Computed values

compound  space group  method  volume [Å3/atom]  expt.
tetragonal Al$_{7}$ZnCa$_{2}$  P$\bar{4}$m2, #115  r2SCAN  20.6  -
triclinic CeCaLi$_{2}$Br$_{8}$  P$\bar{1}$, #2  r2SCAN+rVV10  30.8  -
tetragonal V$_{5}$CdRb$_{4}$O$_{15}$Cl  P4, #75  r2SCAN  17.9  volume = 17.76 Å³/atom (diffraction)
cubic VMnCs$_{2}$Br$_{6}$  Fm$\bar{3}$m, #225  r2SCAN+U+rVV10  30.5  -
monoclinic PuTbEu$_{2}$O$_{6}$  C2/m, #12  r2SCAN  15.3  -
orthorhombic CrMg$_{14}$CaO$_{16}$  Pmmm, #47  r2SCAN+U  9.7  -
tetragonal Al$_{3}$CuNi$_{12}$  P4/mmm, #123  r2SCAN  10.9  -
FrYSe2  R-3m  r2SCAN+rVV10  32.8  -